First-principles data

TaWS4, isolated sheet, lattice parameters set to TaWSe4 values | DFT-PBE | DOS near EF (about ±0.2 eV) 0.369 states/eV per atom
CrTaSe4, isolated sheet, uniaxial strain of +1.6% parallel to the shortest primitive vector | optB88-vdW | electron work function 5.4 eV
ZrVW (Imma, no. 74), under biaxial strain of -1% in the (001) plane | DFT-PBE | atomic volume 17 Å³/atom
GeTi3O8 (C222) | MACE-MPA-0 (machine-learned potential) | atomic volume 12 Å³/atom
BaSnZr2O6 (P4/mmm) | PET-MAD-S 1.6 (machine-learned potential) | atomic volume 15 Å³/atom
LuCr4Si2 (Pnnm, no. 58) | DFT-PBE | maximum site-projected spin moment 0.000 μ_B
GaAl2P3 (Cc, no. 9), under biaxial strain of +2.4% in the (010) plane | DFT (LDA) (remark: doubtful) | electron effective mass 0.34 m_e
Ti8C5 (R-3m, no. 166), -0.75% strain applied along the [0001] axis | DFT-PBE | unit-cell parameter a 6.143 angstrom | length of lattice vector c 14.76 angstrom | density 4.574 g/cm³ | average nearest-neighbor distance 2.114 angstrom | smallest first-neighbour distance of titanium 2.103 angstrom | first-shell Ti bond distance (max.) 2.165 angstrom [observed: unstrained Ti8C5 (trigonal ordered, R-3m): a = 6.115, c = 14.9 Å]
ScAlO3 (R3c, no. 161) | rSCAN (remark: doubtful: it includes the strain energy of another functional's geometry) | formation energy -3.6 eV atom⁻¹
beta-TaNO (P21/c) | DFT (r2SCAN) | atomic volume 11 Å³/atom [observed: volume = 10.66 Å³/atom (diffraction)]
MnFePd3Ni3 (Pmm2) | PET-OMat-S (machine-learned potential) | formation energy -0.1 eV atom⁻¹
ZrTiGeSi3 (C2, no. 5), +2% equibiaxial strain in (001), other strain components zero | DFT (LDA) | average nearest-neighbor distance 2.606 angstrom | smallest first-neighbour distance of silicon 2.587 angstrom | first-shell Si bond distance (max.) 3.350 angstrom
Ru4CSi3 (R3, no. 146) | DFT (r2SCAN) | atomic volume 13 Å³/atom
Sc2InN3 (P-3m1, no. 164) | DFT-PBE | formation energy -1.2 eV atom⁻¹
WC-type NbN (P-6m2, no. 187) | WC (remark: doubtful: it includes the strain energy of another functional's geometry) | structural energy difference relative to the P63/mmc form -21.08 meV atom⁻¹
GeSi5N8 (Pm, no. 6) | DFT-PBEsol | electron effective mass 0.47 m_e
BaCd2Sb2 (P-3m1, no. 164) | PBE+D3(BJ) (remark: doubtful) | DOS near EF (about ±0.2 eV) 0.033 states/eV per atom
PtMg2 (Fm-3m), on the lattice of PtIn2 | DFT-PBE (remark: without LO-TO splitting) | highest phonon wavenumber at q = 0 (without LO–TO splitting) 230 cm^-1
HfZr2TiO8 (Pm, no. 6) | DFT-PBE | hole conductivity effective mass (directional harmonic mean) 2.990 m_e
Co3Ag3Sb2 (P4mm) | PW91 | DOS near EF (about ±0.2 eV) 1.008 states/eV per atom | spin polarization near the Fermi level -48.90 % | maximum site-projected spin moment 1.477 μ_B
Pb2HfRuO6 (C2/m, no. 12) | PW91 (remark: doubtful: it includes the strain energy of another functional's geometry) | formation energy -1.9 eV atom⁻¹
SrCaF4 (R-3m, no. 166), under biaxial strain of +3% in the (0001) plane | PET-OMAD-S (machine-learned potential) | E_strained − E_unstrained 9.445 meV atom⁻¹ | mean in-plane normal stress in the tension-positive convention 3.316 GPa
InGaTe2 (I222, no. 23), under biaxial strain of -4.5% in the (001) plane | HSEsol | calculated min. direct gap 0.331 eV
Ir11Ni (P-6m2, no. 187) | DFT-PBE | DOS near EF (about ±0.4 eV) 1.312 states/eV per atom